First-principles data

In the lab, NiSi (Pnma) at ambient pressure shows a density of 5.93 g/cm³. In the lab, NiSi (Pnma) shows a = 5.18, b = 3.34, c = 5.62 Å (diffraction, on the paper's own axes). We ran DFT (PBEsol) on MnP-type NiSi (at a pressure of 20 GPa) and found that its length of lattice vector a is 4.942 Å, its cell parameter along the b axis is 3.322 Å, its c is 5.251 Å, its D_calc is 6.686 g/cm3, its average nearest-neighbor distance ⟨dNN⟩ is 2.221 Å and its smallest first-neighbour distance of silicon is 2.221 Å.

When HgZnNCl [P3m1] (in the CdZnNCl lattice) is calculated with PBE+D3(BJ) (remark: without LO-TO splitting), the highest optical phonon frequency at Γ is 564 1/cm.